As(N) (site 3 of 4) in In5GaN4Sb2 (Cm, monoclinic) (12.5% As substitution) was studied in DFT (LDA), where its average DOS within approximately ±0.4 eV of the Fermi level equals 0.172 states/eV per atom. Si(Ga) in Y3GaN (yttrium gallium nitride) (R-3m, rhombohedral) (site fraction 1/7) was studied in r2SCAN+rVV10, where its substitutional energy equals 0.28 eV. Within vdW-DF-cx, neutral Va(Te) in palladium monotelluride (PdTe) (R-3m, rhombohedral) (28-atom supercell) is found to have an average DOS within approximately ±0.4 eV of the Fermi level of 0.534 states/eV per atom. Within DFT-PBEsol, intermetallic MoFe2Co2 (P-1, triclinic) is found to have a volume of 11.6 Å^3/atom. Within DFT-HSE06, intermetallic PtPd3Ni4 (I4/mmm, tetragonal) is found to have a magnetization M of 0.72 μB per atom. Within DFT-PBEsol, Ge(B) in Al3B2As5 (I-4m2, tetragonal) (site fraction 1/10) is found to have a substitutional energy of -0.20 eV. Cu substituting for Ni in Ni2SiO4 (Fd-3m) (1 in 8) was studied in BEEF-vdW (remark: doubtful: it includes the strain energy of another functional's geometry), where its substitutional energy equals 0.90 eV. Within r2SCAN+D3(BJ), Sb substituting for Te (site 3 of 3) in W2Mo2S5Te3 (P3m1) (1 in 9) is found to have a cell length a of 3.297 angstrom, a cell length c of 26.07 angstrom, a doped-site bond distance d_avg, averaged over the 3 nearest neighbours of 2.780 angstrom and a change in average atomic volume of -0.127 %. Within DFT-r2SCAN, neutral Va(La) in LaAu2Ge2 (lanthanum gold germanide) (P4/nmm, tetragonal) (40-atom supercell) is found to have an average DOS within approximately ±0.4 eV of the Fermi level of 0.377 states/eV per atom. Hf2Mo3Ge4 (P21/c) was studied in vdW-DF3-opt1, where its average DOS within approximately ±0.4 eV of the Fermi level equals 0.636 states/eV per atom. Within DFT-HSE06, a (100) slab of BaZrN2 (barium zirconium nitride) (P4/nmm, tetragonal) (slab thickness = 6.2 Å) is found to have an average nearest-neighbour interatomic distance of 2.181 angstrom, a vertical distance between the film's topmost and bottommost nuclei of 4.079 angstrom and a minimum atomic pair distance r_min of 1.940 angstrom. Pb2SeTe(110) surface (I41/amd, tetragonal) (slab thickness = 8.9 Å) was studied in DFT-PBEsol, where its surface energy σ equals 0.31 J m⁻². intermetallic Nb5GaSn2 (C2/c, monoclinic) was studied in DFT-PBEsol (remark: doubtful: it relaxed to a cell whose proportions differ from the given one's by over 8%), where its calculated band-gap energy equals 0.00 eV. Experimentally, Nb5GaSn2 (I4/mcm) has a band gap of 0 eV (a metal, no gap). Within DFT-PBEsol, Pb5S2SeTe2(010) surface (C2/m, monoclinic) (slab thickness = 4.4 Å) is found to have an electron affinity of 3.35 eV. Within DFT-r2SCAN, intermetallic W3Ir (Pm-3n, cubic) is found to have a volume of 15.6 Å^3/atom. Within PET-MAD-S 1.6 (machine-learned potential), AgBC4P3N (R3m, rhombohedral) is found to have a volume of 25.4 Å^3/atom. Sn5Ge7 (tin germanide) (Cm, monoclinic) was studied in PET-OMat-S (machine-learned potential), where its K_0 equals 47 GPa. Neutral Zr(i) in Sc6ZrSe8 (scandium zirconium selenide) (I4/mmm, tetragonal) (30-atom supercell) was studied in DFT-r2SCAN, where its largest host-atom relaxation distance equals 3.693 angstrom. Ni6GaAl5 (Cmmm) was studied in DFT-r2SCAN, where its average DOS within approximately ±0.4 eV of the Fermi level equals 0.436 states/eV per atom. Within DFT (LDA), SnGeSe2 (P3m1, trigonal) is found to have a calculated max. energy gap near E_F of 0.279 eV and a calculated gap between the highest occupied and lowest unoccupied levels of 0.279 eV. Within r2SCAN+SOC, a (11-20) slab of PtBi2Se (platinum bismuth selenide) (R-3m, rhombohedral) (slab thickness = 7.9 Å) (remark: doubtful: it includes the strain energy of another functional's geometry) is found to have a surface energy σ of 0.53 J m⁻². Within DFT-r2SCAN, YScO3 (Pmn21) is found to have a ρ of 5.181 g/cc, an average nearest-neighbour interatomic distance of 2.174 angstrom, a cell length a of 3.163 angstrom, a cell length b of 6.036 angstrom, a cell length c of 12.21 angstrom and a mean bond length at the Sc site for 7-fold coordination of 2.232 angstrom. In experiments on YScO3 (perovskite, Pnma), the density is 4.931 g/cm³ (from unit-cell volume). A sheet of indium monosulfide (InS) (R-3m, rhombohedral) (layer count 3) was studied in r2SCAN+D3(BJ), where its electron effective mass equals 0.22 m_e. intermetallic CoPtPdNi(100) surface (I-4m2, tetragonal) (slab thickness = 3.8 Å) was studied in SOGGA, where its average DOS within approximately ±0.2 eV of the Fermi level equals 1.572 states/eV per atom, its degree of spin polarisation around E_F equals -72.26 % and its highest spin moment of any atom equals 2.023 μ_B. Within DFT-PBEsol, neutral Ru(Cu) in Ba3RuCu2O9 (barium ruthenium copper oxide) (P-3m1, trigonal) (30-atom supercell) (remark: doubtful) is found to have an average DOS within approximately ±0.4 eV of the Fermi level of 0.511 states/eV per atom, a degree of spin polarisation around E_F of 16.35 %, a total spin magnetic moment of the cell of 1.335 μ_B and a highest spin moment of any atom of 0.875 μ_B. A neutral Ga vacancy (site 3 of 5) in Sc3ZrGa12 (P4/mmm) (32-atom cell, from the pure elements) was studied in DFT-HSE06 (remark: doubtful: it includes the strain energy of another functional's geometry), where its defect formation energy equals 0.69 eV. Within PBEsol+DMFT, intermetallic IrCo2(001) surface (C2/m, monoclinic) (slab thickness = 5.8 Å) is found to have a maximum dynamically screened moment of a d shell in the paramagnetic state of 0.905 μ_B, a maximum instantaneous local moment of a d shell of 1.683 μ_B and a mass enhancement factor of 2.238. A (010) film of Sr3Al2Ge2 (strontium aluminum germanide) (t ≈ 7 Å, outermost Al atoms replaced with Sn) was studied in DFT-r2SCAN, where its average DOS within approximately ±0.2 eV of the Fermi level equals 0.751 states/eV per atom. Within DFT-HSE06, a (100) slab of CsLi2Sb (cesium lithium antimonide) (Pmmn, orthorhombic) (slab thickness = 4.8 Å) is found to have a calculated minimum vertical band gap of 1.730 eV. Neutral C(i) in Hf3Ti2W3C4 (hafnium titanium tungsten carbide) (P3m1, trigonal) (48-atom simulation cell, with respect to the elemental phases) was studied in PET-OMat-S (machine-learned potential), where its defect formation energy equals -2.23 eV. Pb3S2I2 (C2/m, monoclinic) was studied in DFT-HSE06, where its volume equals 36.2 Å^3/atom. Within DFT-r2SCAN, tetragonal barium molybdate(001) surface (slab thickness = 6.3 Å) is found to have an electron affinity of 2.55 eV.